First-principles data

In experiments on KHF2 (I4/mcm), a = 5.681, c = 6.824 Å (tetragonal) and the density is 2.37 g/cm³. PBE gives tetragonal potassium bifluoride a lattice constant a of 5.742 Å, a lattice constant c of 6.907 Å, a density of 2.278 g/cm³, a mean distance to the nearest neighbour of 1.566 Å, a shortest distance from H to its first shell of neighbours of 1.152 Å and a longest distance from H to its first shell of neighbours of 1.152 Å.

Experiment gives Sb2S3 (Pnma) a = 11.314, b = 3.837, c = 11.234 Å (X-ray diffraction, on the paper's own axes). Experiment gives unstrained Sb2S3 (stibnite, Pnma) a density of 4.57 g/cm³ (298 K). PBE+D3(BJ) predicts that orthorhombic antimony trisulfide (Sb2S3) (space group Pnma) (uniaxial strain ε = +1.5% along [010]) has a lattice constant a of 11.13 Å, a lattice constant b of 3.903 Å, a lattice constant c of 10.86 Å, a density of 4.782 g/cm³, a mean distance to the nearest neighbour of 2.546 Å and a shortest distance from S to its first shell of neighbours of 2.500 Å.

PBEsol predicts that La3Ti2N3O4 (space group I-4m2) (at 8 GPa) has a lattice constant a of 3.852 Å, a lattice constant c of 20.23 Å, a density of 6.841 g/cm³, a mean distance to the nearest neighbour of 2.102 Å, a shortest distance from N to its first shell of neighbours of 1.899 Å and a longest distance from N to its first shell of neighbours of 1.930 Å.

Experiment gives unstrained Ba3Si6N2O12 (P-3) a = 7.522, c = 6.468 Å (X-ray diffraction). r2SCAN gives Ba3Si6N2O12 (space group P-3) (+1% uniaxial strain along [1-100]) a lattice constant a of 7.569 Å, a lattice constant c of 6.478 Å, a density of 4.164 g/cm³, a mean distance to the nearest neighbour of 1.773 Å, a shortest distance from Si to its first shell of neighbours of 1.589 Å and a longest distance from Si to its first shell of neighbours of 1.739 Å.